1. Co2ZrSi2 (space group I4/mmm), -2.25% uniaxial strain along [110]: DFT-r2SCAN volume 13.2 Å^3/atom
2. B20 CoSi (space group P2$_1$3): DFT-PBE bulk elastic modulus 220 GPa; vs experiment: bulk modulus 207 GPa
3. Mg2NiCd2Zn (space group F222), +1% uniaxial strain along [100]: DFT-r2SCAN lattice parameter a 5.403 Å, b 8.623 Å, c 18.39 Å, volumetric mass density 6.165 g/cc, mean NN distance 2.637 Å, distance from cadmium to the closest atom in its first coordination shell 2.692 Å
4. IrPdSi$_2$ (space group P2$_1$/m): DFT-PBEsol volume 14.4 Å^3/atom
5. LaTiO$_3$ (space group P3m1): DFT (LDA) net spin moment 0.17 μB per atom; vs experiment: LaTiO3 (phase not stated): saturation moment per atom 0.0014 μB (4.2 K, weak ferromagnet)
6. PtPdS$_4$, freestanding sheet, +1.5% biaxial strain in its plane: rev-vdW-DF2 hole effective mass (harmonic mean over directions) 1.056 m0, strain energy per atom 4.838 meV atom⁻¹, mean in-plane 2D stress (positive = tensile) 1.438 N/m
7. Ge2Si (space group I-4m2), +2% biaxial strain in the (001) plane, other dimensions held: DFT (LDA) (remark: without LO-TO splitting) highest-frequency Γ mode without LO–TO splitting 386 cm-1
8. rock-salt SrSe: PET-OMat-S (machine-learned potential) volume 31.3 Å^3/atom; vs experiment: volume 30.23 Å³/atom (diffraction)
9. Al₂GaInSb₄ (space group Cm): DFT (LDA) hole effective mass (harmonic mean over directions) 0.075 m0
10. Al$_4$HfTiO$_{10}$ (space group Amm2): DFT-r2SCAN volume 10.6 Å^3/atom
11. NiAs-type ZrTe: DFT (LDA) average DOS within approximately ±0.2 eV of the Fermi level 0.373 states/eV per atom
12. PtPdSi$_2$ (space group Pmn2$_1$): DFT (LDA) volume 14.5 Å^3/atom
13. NbMoSe$_3$Te (space group P3m1), -1% biaxial strain in the (0001) plane: optB88-vdW average DOS within approximately ±0.2 eV of the Fermi level 0.636 states/eV per atom, strain energy per atom 3.015 meV atom⁻¹, avg. in-plane stress (+ = tension) -1.773 GPa
14. Ti$_3$NiSi$_4$ (space group Pm): MACE-MPA-0 (machine-learned potential) volume 14.0 Å^3/atom
15. WC-type MoN (space group P$\bar{6}$m2): MS2 E$_{form}$ -0.32 eV atom⁻¹; vs experiment: MoN (phase not stated): formation enthalpy -17 kcal/mol
16. Sb2RuFeO6 (space group C2/m), at 20 GPa: DFT-PBE lattice parameter a 5.637 Å, b 5.213 Å, c 7.491 Å, volumetric mass density 7.502 g/cc, mean NN distance 1.924 Å, distance from iron to the closest atom in its first coordination shell 1.840 Å
17. TiVO$_4$ (space group Pnc2): DFT-r2SCAN volume 10.0 Å^3/atom
18. NbV₂ReS₈ (space group No. 156): PBE+D3(BJ) volume 17.1 Å^3/atom
19. HgZnSTe (space group R3m): DFT (LDA) E$_{form}$ -0.37 eV atom⁻¹
20. Ta (space group Im-3m): DFT (LDA) average DOS within approximately ±0.2 eV of the Fermi level 1.285 states/eV per atom, mean Fermi velocity ⟨v$_F$⟩ 6.288 10⁵ m/s
21. Ba$_2$ZrPbO$_6$ (space group P4/mmm): DFT-PBEsol (remark: doubtful) hole effective mass (harmonic mean over directions) 0.839 m0
22. Ag3In3Sb2 (space group Pmm2), at 4 GPa: LAK average DOS within approximately ±0.2 eV of the Fermi level 0.402 states/eV per atom
23. ordered InP$_{0.5}$Sb$_{0.5}$ (space group P3m1): DFT-PBEsol E$_{form}$ -0.07 eV atom⁻¹
24. Mn$_2$NiGaN (space group P4/mmm): DFT-r2SCAN calculated energy gap 0.00 eV